Simulation summary

Task: estimate the revTPSS result for Te substituting for Se in PdSe2 (space group Pa-3) (1 in 16).
Answer: DOS near E_F (about ±0.4 eV) 0.572 states/eV per atom

Q: What does PBEsol give for Fe3Mn (space group P4/mmm, tetragonal)?
A: The DOS near E_F (about ±0.4 eV) is 1.182 states/eV per atom, the spin polarization P close to the Fermi level is 46.35 % and the maximum local spin moment is 2.053 μ_B.

Q: What does PBEsol give for Ti_W in W2C (space group P-31m, trigonal) (dopant: Ti, 5.56%)?
A: The DOS near E_F (about ±0.4 eV) is 0.506 states/eV per atom.

Task: estimate the r²SCAN result for neutral N_i in YPt2 (space group Fd-3m, cubic) (calculated in a cell of 24 atoms).
Answer: DOS near E_F (about ±0.4 eV) 0.528 states/eV per atom

Task: estimate the rSCAN result for neutral O_i in ZrHf2CN2 (space group P-3m1, trigonal) (calculated in a cell of 24 atoms).
Answer: DOS near E_F (about ±0.4 eV) 0.183 states/eV per atom

Q: What does PBEsol give for Zn_Si (next to 4 Pd and 4 Pt) in ordered PtPdGe0.5Si0.5 (space group Cm, monoclinic) (1 in every 6 substituted)?
A: The DOS near E_F (about ±0.4 eV) is 0.362 states/eV per atom.

Q: What does PBE give for Rh (space group Cmcm)?
A: The DOS near E_F (about ±0.4 eV) is 1.722 states/eV per atom, the free-carrier plasma energy averaged over all directions is 8.126 eV and the ρ_0λ averaged over transport directions is 3.757 10⁻¹⁶ Ω m².
As measured, Rh (Fm-3m) has a plasma energy of 5.19 eV (from infrared Drude fit, optical) and a product of resistivity and mean free path of 4.5 10⁻¹⁶ Ω m² (film, by Fuchs' model, Fuchs-Sondheimer fit of resistivity against thickness).

Task: estimate the LDA result for W3NbSe8 (space group Pmm2, orthorhombic).
Answer: DOS near E_F (about ±0.4 eV) 0.296 states/eV per atom

Task: estimate the PBE result for In3Na5O4 (space group Pmm2).
Answer: DOS near E_F (about ±0.4 eV) 0.128 states/eV per atom

Task: estimate the PBEsol result for neutral V_W (site 1 of 2) in ordered W0.75Mo0.25Si2 (space group P2/m, monoclinic) (calculated in a cell of 24 atoms).
Answer: DOS near E_F (about ±0.4 eV) 0.115 states/eV per atom

Q: What does PBE give for N_O in CuO (space group P42/mmc, tetragonal) (dopant: N, 25%)?
A: The DOS near E_F (about ±0.4 eV) is 0.459 states/eV per atom.

Q: What does PBE give for Ge substituting for Si (site 1 of 4) in NbZrTi2Si4 (space group Pm) (25% Ge)?
A: The DOS near E_F (about ±0.4 eV) is 0.457 states/eV per atom.

Q: What does PBEsol give for Nb_Hf (site 2 of 2) in ordered Hf0.6Zr0.4C (space group C2/m, monoclinic) (1 in every 9 substituted)?
A: The DOS near E_F (about ±0.4 eV) is 0.168 states/eV per atom.

Task: estimate the PBE result for neutral S_Ge (next to 2 S and 4 Se) in a sheet of ordered GeTe0.5S0.5Se (calculated in a cell of 36 atoms).
Answer: DOS near E_F (about ±0.4 eV) 0.344 states/eV per atom

Task: estimate the r2SCAN+rVV10 result for Pb_Al (site 2 of 5) in Al7Cu (space group P2/m, monoclinic) (1 in every 28 substituted).
Answer: DOS near E_F (about ±0.4 eV) 0.369 states/eV per atom

Q: What does PBEsol give for Cd_Cu in Cu4YLi (space group F-43m, cubic) (1 in every 16 substituted)?
A: The DOS near E_F (about ±0.4 eV) is 0.495 states/eV per atom.